Formula, Space group, System, Method, Remark, Result, measured
(110)-oriented orthorhombic Fe2CoAu surface, Pmmm, 4.3-Å-thick slab, EAM (force field), -, E_surf 1.45 J/m^2, -
InGaPAs, -, "(11-20) film, about 8 Å thick (on the ordered crystal's own axes)", r²SCAN+rVV10, -, EA 3.76 eV, -
monoclinic ordered SnS1.5Se0.5, Pm, "ultrathin sheet, 1L nanosheet", rev-vdW-DF2, doubtful, EA 5.76 eV, -
rhombohedral ScSbSeTe2, R3m, "at a (0001) biaxial strain of -1%, indices referred to the ordered structure's axes", DFT-PBEsol, -, unit-cell parameter a 4.016 Å; cell parameter along the c axis 29.43 Å, -
rhombohedral GaTaC2, R3m, -, PET-MAD-S 1.6 (machine-learned potential), -, average volume per atom 13.4 Å³/atom, -
rhombohedral Co6NiPtSi8, R3, -, GFN1-xTB (tight binding), -, elastic stiffness constant C44 63.11 GPa; maximum phonon frequency at Γ (simulation cell) 394.3 cm⁻¹; enthalpy of mixing ΔH_mix from the R3 end members Co3PtSi4 and Co3NiSi4 -1.871 meV atom⁻¹, -
Mg3STe2, P-3m1, "(11-20) surface, 10.0 Å film", WC, -, ionization energy 4.76 eV, -
WMo2Si6, C222, -, DFT-PBEsol, -, average volume per atom 13.3 Å³/atom, -
monoclinic BiSbTe3, P2/m, -, PET-MAD-S 1.6+D3(BJ) (machine-learned potential), -, shear modulus (VRH average) 15.71 GPa; VRH Young's modulus 39.75 GPa; Poisson's ratio (Voigt–Reuss–Hill average) 0.265, -
Ni2MnGa, -, "(100)-oriented film, ~8 Å thick ({110} of the parent tetragonal lattice), outermost Mn replaced by W", DFT-PBEsol, -, average nearest-neighbor distance 2.472 Å; out-of-plane distance between the outermost atoms 5.931 Å; nearest-neighbor distance between a substituted site and the rest of the film 2.482 Å, -
Al, Fm-3m, -, PET-OMat-S (machine-learned potential), -, shear modulus (VRH average) 26.90 GPa; VRH Young's modulus 72.19 GPa; elastic stiffness constant C11 104.8 GPa; elastic stiffness constant C12 61.78 GPa; elastic stiffness constant C44 31.21 GPa; Poisson's ratio (Voigt–Reuss–Hill average) 0.342, "shear modulus 26 GPa (fcc), Young's modulus 72 GPa (fcc, 293 K), C11 107 GPa (face-centred cubic, literature experiment), C12 61.3 GPa (cubic, single crystal, 298 K), C44 28.2 GPa (fcc, single crystal), Poisson's ratio 0.34 (face-centered cubic)"
hafnium carbide, -, "(001)-oriented film, roughly 12 Å in thickness, outermost Hf sites occupied by Nb", DFT-PBE, -, electron work function 3.73 eV, -